Calculated properties

Crystal  Space group  Case  observed  Method  Remark  Calculated energy band gap [eV]
Ni2CoFe (10-10)  #164  6.4 Å thin film  -  DFT-PBEsol  -  0.00
V2ZrB2 (1 0 0)  #139  5.1 Å thin film  -  mBEEF  doubtful  0.00
trisilver arsenate (Ag3AsO4)  #161  -  Ag3AsO4 (P-43n): band gap 1.6 eV (powder)  HSEsol  -  1.26
NiCu2V  #119  -  -  DFT-PBEsol  doubtful: it relaxed to a cell whose proportions differ from the given one's by over 8%  0.00
Bi4Te3S3  #31  -  Bi2Te1.5S1.5 (alloy, R-3m): band gap 0.2 eV (ARPES at 10-80 K)  DFT (LDA)  -  0.65
NbVO5  P21/m  (010) surface, 7.4 Å film  -  hybrid DFT (HSE06)  -  3.48
Co5V4 (1 1 0)  #139  10.7 Å thin film  -  DFT-PBEsol  -  0.00
Zn3MgSe3Te  #160  -  -  HISS+SOC  -  1.67
MgBa  -  (101)-oriented film, thickness of about 12 Å, with substitution of the outermost Ba by Ca  -  v2-sregTM  -  0.00
PdRhLaSbAs (1 0 0)  #129  8.9 Å thin film  -  DFT-PBEsol  -  0.00
Sn2In3PdCa3  #189  -  -  hybrid DFT (HSE06)  -  0.00
AuNaC2 (1 1 0)  #123  7.9 Å thin film  -  HSEsol  -  2.44
Ni4Co (1 1 0)  #87  11.6 Å thin film  -  DFT (LDA)  -  0.00
CsClF6 (11-20)  #166  5.7 Å thin film  -  PBEsol+D3  -  3.33
MoTi2Sb (1 1 0)  #123  12.0 Å thin film  -  hybrid DFT (HSE06)  -  0.00
indium monophosphide (InP)  #136  (0 0 1) surface plane, 18.7 Å thin film  bulk InP (sphalerite, F-43m): band gap 1.35 eV (at Γ)  HISS  -  1.80